Calculated properties

With r²SCAN, we obtain for the (101) surface plane of CrCoB (No. 62) a WF of 4.34 eV.
Calculations on InAl3P4 (No. 215) with r²SCAN yield a density of 3.05 g cm⁻³, a formation energy with respect to competing phases of 12 meV atom⁻¹ and an atomisation energy per atom of 3.98 eV per atom.
Calculations on Ba4Nd4Cd4HF (No. 82) with r²SCAN+rVV10 yield a formation energy from the elements of -0.70 eV per atom.
Calculations on the (0001) surface of ThZnAsN (R-3m) (against: TiO2) with r²SCAN+rVV10 yield an ionization potential (semilocal DFT) of 4.66 eV and a χ (semilocal DFT) of 3.71 eV.
Calculations on TlNb3O8 (No. 71) with r²SCAN yield a mean atomic volume of 15.7 Å3/atom.
With r²SCAN, we obtain for the (112) surface plane of CaPd2Ga2 (No. 129) a surface formation energy of 1.01 J/m^2.
With r²SCAN, we obtain for the (10-17) surface plane of Hf3C (No. 166) a WF of 3.65 eV.
With r²SCAN, we obtain for the (011) surface plane of PaVO5 (No. 57) a surface formation energy of 0.74 J/m^2.
With r²SCAN, we obtain for the (01-18) surface plane of Y2NiBi2 (No. 160) a r2SCAN-calculated energy of nondissociative adsorption of H2 of -0.79 eV.
With HSE, we obtain for RbTa2N3 (No. 164) a computed bandgap energy of 0.00 eV.
Calculations on weberite calcium pyroantimonate with r²SCAN yield a formation energy from the elements of -2.36 eV per atom.
With r²SCAN+U+rVV10, we obtain for Cu2InO4 (No. 88) a formation energy from the elements of -1.14 eV per atom.
With r²SCAN, we obtain for Mn3GaB (No. 221) a density of 6.17 g cm⁻³, an atomisation energy per atom of 3.88 eV per atom and a Fermi-level density of states of 0.392 per eV per atom.
With HSE, we obtain for trizinc diborate (No. 2) a mean atomic volume of 11.6 Å3/atom. As measured, Zn3(BO3)2 (Cc) has a volume of 11.16 Å³/atom (diffraction).
Calculations on Sr2ZnO2Se (No. 160) with r²SCAN yield a r2SCAN electronic dielectric constant of 4.42.
With r²SCAN+rVV10, we obtain for MgCN2 (R-3m) a net magnetization of 0.00 μB per atom.
With r²SCAN, we obtain for the (001) surface plane of ZrRhIr2Au2 (No. 12) (remark: on (001), next to Au) a dissociative adsorption barrier of gas-phase H2O (r2SCAN) of 1.74 eV, a r2SCAN E_act for H2O_ads dissociation of 1.99 eV, an ETS(H2O dissociation, r²SCAN) of 1.74 eV and a r2SCAN dissociative adsorption energy of H2O (adjacent fragments) of 1.60 eV.
With r²SCAN+U, we obtain for CaFe5O9 (P21/c) a largest site-resolved magnetic moment of 3.89 μ_B, a magnetization of 0.00 T and an E(lowest non-FM order) − E(FM) of -181 meV per magnetic atom.
With evGW0, we obtain for SnAs2O7 (No. 5) a computed bandgap energy of 5.81 eV.
With r²SCAN, we obtain for ZrMo2O8 (Pmn21) a formation energy from the elements of -2.53 eV per atom.
With GGA-PBEsol, we obtain for the (21-30) surface of U2Co3Be (P63/mmc) (no spin) a WF of 3.79 eV.
Calculations on Li3Cd28VSe32 (No. 111) with r²SCAN yield a mean atomic volume of 28.3 Å3/atom.
With r²SCAN+rVV10, we obtain for Zn3TeSe2 (Cc) a G-modulus of 28 GPa and a tensile modulus of 73 GPa.
With r²SCAN+rVV10, we obtain for zirconium silicon selenide (No. 139) a density of 5.93 g cm⁻³, a formation energy with respect to competing phases of 52 meV atom⁻¹, an atomisation energy per atom of 5.69 eV per atom and a Fermi-level density of states of 0.22 per eV per atom. Experiment gives ZrSiSe (tetragonal, P4/nmm) a density of 5.98 g/cm³ (X-ray density).
Calculations on Zn2SnGeN4 (Pmn21) with r²SCAN yield a formation energy from the elements of -0.20 eV per atom.
Calculations on BaZr2Ru3PtAl2 (No. 129) with r²SCAN yield a net magnetization of 0.00 μB per atom.
With r²SCAN+rVV10, we obtain for ZrW2N4 (No. 58) a mean atomic volume of 11.3 Å3/atom.
With r²SCAN+rVV10, we obtain for CsCu2NbSe2S2 (No. 9) a density of 4.61 g cm⁻³, a formation energy with respect to competing phases of 1 meV atom⁻¹ and an atomisation energy per atom of 4.37 eV per atom.
With r²SCAN+rVV10, we obtain for Cs5Ba4Nb4O16 (No. 65) a formation energy from the elements of -2.78 eV per atom.
Calculations on Ag2Hg2InV3O12 (No. 9) with r²SCAN yield a density of 6.43 g cm⁻³, a formation energy with respect to competing phases of 10 meV atom⁻¹ and an atomisation energy per atom of 4.54 eV per atom.
With HSE, we obtain for CuAlGe2P4 (No. 7) a computed minimum direct energy gap of 1.68 eV and a computed band gap with SOC of 1.35 eV.
Calculations on ScInSe2 (R3m) with r²SCAN+rVV10 yield a bulk modulus K of 47 GPa.